formula & space group & system & observed & theory & remark & result \\
\hline
Zr$_{2}$InMg & P4/mmm & - & - & HSE06 & - & enthalpy of formation -0.14 eV atom⁻¹ \\
TiZr$_{2}$Se$_{3}$S$_{3}$ & P1 & - & - & HSE06+D3(BJ) & doubtful & conduction-band effective mass 0.47 m₀ \\
Y$_{2}$VAsO$_{8}$ & I$\bar{4}$m2 & - & - & LDA+U & - & ε$_{s}$ 10.2 \\
NbCoSi & F$\bar{4}$3m & - & - & r²SCAN & - & theoretical minimum vertical band gap 1.457 eV \\
RuRh$_{2}$Zn & Cmmm & - & - & PBEsol & - & theoretical band gap E$_{g}$ 0.00 eV \\
SrLaYAg & P4mm & - & - & r²SCAN & - & basal-plane ρλ 17.13 10⁻¹⁶ Ω m²; ρλ along the c-axis 37.27 10⁻¹⁶ Ω m² \\
Hf$_{5}$Au & P4/mmm & - & - & MACE-MPA-0 (machine-learned potential) & - & enthalpy of formation -0.17 eV atom⁻¹ \\
CaBiTe$_{3}$ & C2/m & - & - & HSE06 & doubtful: it relaxed to a cell whose proportions differ from the given one's by over 8% & theoretical minimum vertical band gap 1.182 eV \\
CuInSiS$_{4}$ & I$\bar{4}$ & - & - & PBEsol & - & bulk modulus K 45 GPa \\
Ba$_{2}$AgAu$_{4}$Bi$_{3}$ & P$\bar{4}$m2 & - & - & r²SCAN & - & DOS near E$_{F}$ (about ±0.2 eV) 0.301 states/eV per atom \\
Sc2FeRuIn2 & Amm2 & +3.6% uniaxial strain along [100] & - & HSE06 & - & lowest optical-branch frequency at the BZ center (negative for an imaginary mode) 103.7 1/cm \\
CaAg$_{2}$Sn$_{3}$ & P6/mmm & - & - & HSE06 & - & DOS near E$_{F}$ (about ±0.2 eV) 0.264 states/eV per atom; shear modulus (VRH average) 10.21 GPa; polycrystalline Young's modulus (Hill) 28.80 GPa; C11 86.73 GPa; C12 35.96 GPa; C13 32.23 GPa \\
Ga$_{3}$Al$_{3}$P$_{4}$Bi$_{2}$ & Pmm2 & in the Ga$_{3}$Al$_{3}$P$_{4}$Sb$_{2}$ lattice & - & r²SCAN & - & average nearest-neighbor distance ⟨d$_{NN}$⟩ 2.403 Å; mean distance between the bismuth site and the 4 closest atoms 2.663 Å \\
Nb$_{5}$V & C2/m & - & - & HSE06 & without LO-TO splitting & maximum zone-center phonon frequency (no LO-TO splitting) 225 1/cm \\
ZrNb$_{2}$Mo & P4/mmm & - & - & LDA (VWN) & - & theoretical band gap E$_{g}$ 0.00 eV \\
Na$_{2}$LiSbSe$_{4}$ & I$\bar{4}$ & in the Na$_{2}$LiPSe$_{4}$ lattice & - & PBEsol & without LO-TO splitting & maximum zone-center phonon frequency (no LO-TO splitting) 436 1/cm \\
SrPbSe2 & P4/mmm & - & - & r²SCAN & - & V/N 30.1 A^3/atom \\
CrMo$_{2}$Co$_{6}$Zn$_{3}$ & Cmmm & - & - & SevenNet-l3i5 (machine-learned potential) & - & enthalpy of formation -0.01 eV atom⁻¹ \\
C49 titanium disilicide & Cmcm & under biaxial strain of +2% in the (100) plane & - & AM05 & - & DOS near E$_{F}$ (about ±0.2 eV) 0.268 states/eV per atom; total energy per atom referenced to zero strain 8.985 meV atom⁻¹; mean in-plane stress σ$_{∥}$ (positive = tensile) 5.159 GPa \\
HfMoSn$_{2}$S$_{8}$ & C2/m & - & - & HSE03 & - & DOS near E$_{F}$ (about ±0.4 eV) 0.327 states/eV per atom \\
Mg3SiO & Pm-3m & - & - & PBEsol & - & lowest optical-branch frequency at the BZ center (negative for an imaginary mode) 170.9 1/cm \\
Ir$_{3}$Ga$_{2}$Al & P4/mmm & under biaxial strain of +1.5% in the (001) plane & - & LDA & doubtful: the average over energy may be far from the value at the Fermi level itself, and can even change the other way & DOS near E$_{F}$ (about ±0.2 eV) 0.474 states/eV per atom \\
Ge$_{4}$SSe$_{2}$Te & Cmmm & - & - & LDA & - & enthalpy of formation -0.28 eV atom⁻¹ \\
rhombohedral dibismuth tritelluride & - & uniaxial strain ∥ [11$\bar{2}$0]: +3% & unstrained Bi2Te3 (R-3m): highest zone-centre phonon 137.6 cm⁻¹ (4 K, Raman scattering) & LDA & without LO-TO splitting & maximum zone-center phonon frequency (no LO-TO splitting) 138 1/cm \\
Zn$_{3}$SSe$_{2}$ & I$\bar{4}$m2 & under biaxial strain of +1.6% in the (001) plane & - & GW (G0W0@r²SCAN) & - & theoretical minimum vertical band gap 2.711 eV \\
AlBN$_{2}$ & Pm & uniaxial strain ∥ [100]: +2% & - & HSE06 & - & theoretical minimum vertical band gap 4.276 eV \\
NbW$_{5}$Ta$_{2}$ & I4/mmm & - & - & PBEsol & without LO-TO splitting & maximum zone-center phonon frequency (no LO-TO splitting) 253 1/cm \\
In4GaAl3Sb8 & I-4m2 & - & - & r²SCAN & - & reciprocal of the direction-averaged inverse hole effective mass 0.094 m₀ \\
Sr$_{2}$ZnNAs & P2$_{1}$/m & - & - & PBEsol & - & reciprocal of the direction-averaged inverse hole effective mass 0.192 m₀; shear modulus (VRH average) 34.56 GPa; polycrystalline Young's modulus (Hill) 86.05 GPa; Poisson's ratio ν$_{H}$ in the Hill approximation 0.245; polycrystalline longitudinal elastic wave velocity v$_{l}$ 4.535 km s⁻¹ \\
LaMo$_{2}$Si$_{2}$C & P4/mmm & - & - & PBEsol & - & C33 300.9 GPa; C44 97.26 GPa; Poisson's ratio ν$_{H}$ in the Hill approximation 0.247; polycrystalline longitudinal elastic wave velocity v$_{l}$ 6.877 km s⁻¹; transverse acoustic velocity v$_{T}$ in polycrystalline form 3.987 km s⁻¹; elastic-constant Debye temperature T$_{D}$ 522.9 K \\
SrGaAlS$_{4}$ & P4/nbm & - & - & r²SCAN & - & reciprocal of the direction-averaged inverse hole effective mass 0.905 m₀ \\
Y$_{3}$ScO$_{6}$ & R$\bar{3}$ & - & - & PBEsol & without LO-TO splitting & maximum zone-center phonon frequency (no LO-TO splitting) 628 1/cm \\